| crystal | space group | system | expt. | method | remark | result |
|---|---|---|---|---|---|---|
| C₆H₁₅Cl₃CuN₂O | No. 33 | under 1 GPa pressure | - | B1WC | - | calculated bandgap energy 2.7 eV |
| Ta₂NiO₆ | No. 65 | - | Ta2NiO6 (P42/mnm): ordered moment = 1.6 μB (for Ni, 1.5 K, neutron powder diffraction) | PBEsol | not the ground state | largest on-site spin moment 1.523 μ_B; median energy of optical transitions 4.724 eV; configurational energy (P42/mnm ordering taken as zero) 48.04 meV atom⁻¹ |